Simulation summary

Calculations on Zr2Ag2GaAl in P-6m2 with MACE-MPA-0 (machine-learned potential) (remark: without LO-TO splitting) yield a highest phonon wavenumber at q = 0 (without LO–TO splitting) of 304 cm-1.
With GGA-PBEsol, we obtain for Au3Ag2In in P-6m2 (remark: without LO-TO splitting) a highest phonon wavenumber at q = 0 (without LO–TO splitting) of 168 cm-1.
Calculations on Ba2ZrGeO6 in P4/mmm with GGA-PBEsol (remark: without LO-TO splitting) yield a highest phonon wavenumber at q = 0 (without LO–TO splitting) of 704 cm-1.
Calculations on LaCu2Zn2 in I4/mmm (under biaxial strain of +3% in the (110) plane) with r2SCAN meta-GGA (remark: without LO-TO splitting) yield a highest phonon wavenumber at q = 0 (without LO–TO splitting) of 179 cm-1.
Calculations on 6H-silicon carbide (under biaxial strain of +0.8% in the (0001) plane) with r2SCAN meta-GGA (remark: without LO-TO splitting) yield a highest phonon wavenumber at q = 0 (without LO–TO splitting) of 946 cm-1. Experiment gives unstrained SiC (3-layer polytype, F-43m) a highest zone-centre phonon of 795 cm⁻¹ (Raman).
With GGA-PBEsol, we obtain for CdSnSb2 in I-42d (-1.2% biaxial strain in the (100) plane) (remark: without LO-TO splitting) a highest phonon wavenumber at q = 0 (without LO–TO splitting) of 180 cm-1.
With HSE06 hybrid DFT, we obtain for Ta2NbC2Si in I4mm (remark: without LO-TO splitting) a highest phonon wavenumber at q = 0 (without LO–TO splitting) of 680 cm-1.
Calculations on monoclinic yttria in C2/m with HSE06 hybrid DFT (remark: without LO-TO splitting) yield a highest phonon wavenumber at q = 0 (without LO–TO splitting) of 617 cm-1. As measured, Y2O3 (Ia-3) has a highest zone-centre phonon of 592 cm⁻¹ (powder, Raman).
With GGA-PBEsol, we obtain for Ta4AlW5 in P4/mmm (under biaxial strain of -1% in the (001) plane) (remark: without LO-TO splitting) a highest phonon wavenumber at q = 0 (without LO–TO splitting) of 354 cm-1.
Calculations on PtNi2Si4 in R-3m (at 3 GPa) with r2SCAN meta-GGA (remark: without LO-TO splitting) yield a highest phonon wavenumber at q = 0 (without LO–TO splitting) of 397 cm-1.
With HSE06 hybrid DFT, we obtain for CaMg2Ag3 in P4/mmm (remark: without LO-TO splitting) a highest phonon wavenumber at q = 0 (without LO–TO splitting) of 207 cm-1.
Calculations on AuIrO2 in P63/mmc with HSE06 hybrid DFT (remark: without LO-TO splitting) yield a highest phonon wavenumber at q = 0 (without LO–TO splitting) of 670 cm-1.
With PET-OMAD-S (machine-learned potential), we obtain for ordered Cd0.2Hg0.8S in I-4 (remark: without LO-TO splitting) a highest phonon wavenumber at q = 0 (without LO–TO splitting) of 281 cm-1.
Calculations on Ba3In2O6 in I4/mmm (sheared by +4.5% between the [110] and [001] axes) with r2SCAN meta-GGA (remark: without LO-TO splitting) yield a highest phonon wavenumber at q = 0 (without LO–TO splitting) of 568 cm-1.
Calculations on ordered Sc0.5In0.5N in I41/amd with GGA-PBEsol (remark: without LO-TO splitting) yield a highest phonon wavenumber at q = 0 (without LO–TO splitting) of 506 cm-1.
With r2SCAN meta-GGA, we obtain for KAlSbH in R3m (under biaxial strain of +2% in the (0001) plane) (remark: without LO-TO splitting) a highest phonon wavenumber at q = 0 (without LO–TO splitting) of 1611 cm-1.